Computed values

## SnMgO2 [P4mm]
PBE+D3 results
remark: doubtful: it includes the strain energy of another functional's geometry
formation enthalpy: -1.78 eV per atom

## AgAsO3 [C2/c], using the AgVO3 cell parameters
PBE results
⟨d_NN⟩: 1.823 Å
average nearest-neighbor distance at the 4-coordinate As site: 1.748 Å

## Al2Cu [P4/mmm]
PBEsol results
density of electronic states g(E) within roughly 0.2 eV on either side of the Fermi level: 0.293 states/eV per atom
mean carrier speed at the Fermi energy: 10.20 10⁵ m/s

## CaAl2 [P6/mmm], starting from the P-3m1 structure
r²SCAN results
cell volume per atom: 22.8 Å³/atom
experiment: CaAl2 (Fd-3m): volume = 21.49 Å³/atom (diffraction)

## SnGeSi2O8 [Immm], under 12 GPa
PBEsol results
hole conductivity effective mass (directional harmonic mean): 1.255 m₀

## wurtzite GaSb [P63mc], -1.2% uniaxial strain along [11-20]
SevenNet-l3i5 (machine-learned potential) results
remark: without LO-TO splitting
highest phonon wavenumber at q = 0 (without LO–TO splitting): 177 1/cm
experiment: unstrained GaSb (zinc blende, F-43m): highest zone-centre phonon = 225.6 cm⁻¹ (Raman scattering)

## niobium diarsenide [I4/mmm]
LDA (VWN)+SOC results
remark: doubtful
mean carrier speed at the Fermi energy: 7.998 10⁵ m/s

## tetragonal perovskite strontium hafnium oxide
PBE0@PBE results
computed energy gap: 6.66 eV
experiment: SrHfO3 (cubic perovskite, Pm-3m): band gap = 6.1 eV

## AgTl [P4/mmm]
PBE results
formation enthalpy: 0.16 eV per atom

## SnZnO2 [P4mm]
PBE+D3 results
formation enthalpy: -1.28 eV per atom

## YTaFe4 [P-6m2], no spin
r²SCAN results
remark: doubtful: it includes the strain energy of another functional's geometry
relative energy vs. the run started from ferromagnetic order: 587.0 meV per Fe atom

## zirconium titanate [P4/nbm]
HSE03 results
computed min. direct gap: 4.371 eV
experiment: ZrTiO4 (alloy, Pbcn): band gap = 3.65 eV (diffuse reflectance at room temperature)

## CaCdZnS3 [P3m1], -2% biaxial strain parallel to (0001)
PBE results
remark: without LO-TO splitting
highest phonon wavenumber at q = 0 (without LO–TO splitting): 337 1/cm

## CdZn3Te4 [P3m1]
PBE results
C33: 81.16 GPa
C44: 15.84 GPa

## AgMnOsO4 [P4122]
PBE+U results
cell volume per atom: 13.1 Å³/atom

## LiHg2 [P6/mmm]
rVV10 results
density of electronic states g(E) within roughly 0.2 eV on either side of the Fermi level: 0.336 states/eV per atom

## Fe8Co7Ni [P4/mmm]
EAM (force field) results
remark: without LO-TO splitting
highest phonon wavenumber at q = 0 (without LO–TO splitting): 287 1/cm

## La2TaSbO8 [Cm], -1% biaxial strain parallel to (010)
PBEsol results
length of lattice vector a: 14.49 Å
unit-cell edge length b: 3.979 Å
c-axis length: 5.538 Å
D_calc: 7.367 g/cm³
⟨d_NN⟩: 2.021 Å
shortest O–neighbor distance in the first coordination shell: 1.883 Å

## W6FeNi [Pm-3]
PBEsol results
computed energy gap: 0.00 eV

## L11 silver antimony ditelluride
PBEsol results
length of lattice vector a: 4.280 Å
c-axis length: 20.39 Å
D_calc: 7.466 g/cm³
⟨d_NN⟩: 2.966 Å
experiment: a = 4.295, c = 21.073 Å (neutron powder diffraction); AgSbTe2 (Fm-3m): density = 7.12 g/cm³ (composition possibly Ag19Sb29Te52)

## Zn3In2S6 [P3m1], [1-100] axis strained uniaxially by +2.25%
r2SCAN+D3(BJ) results
average strain perpendicular to the loading direction: -0.696 %

## TiCrC2 [R-3m]
SevenNet-l3i5 (machine-learned potential) results
formation enthalpy: -0.41 eV per atom

## Cd5S3SeTe [Imm2]
PET-OMat-S+D3(BJ) (machine-learned potential) results
B_0: 52 GPa

## Fe3CoB4 [Imm2], [100] axis strained uniaxially by -0.5%
revPBE results
density of electronic states g(E) within roughly 0.2 eV on either side of the Fermi level: 0.522 states/eV per atom
spin polarization near the Fermi level: -57.59 %
highest spin magnetic moment among all atomic sites: 1.699 μ_B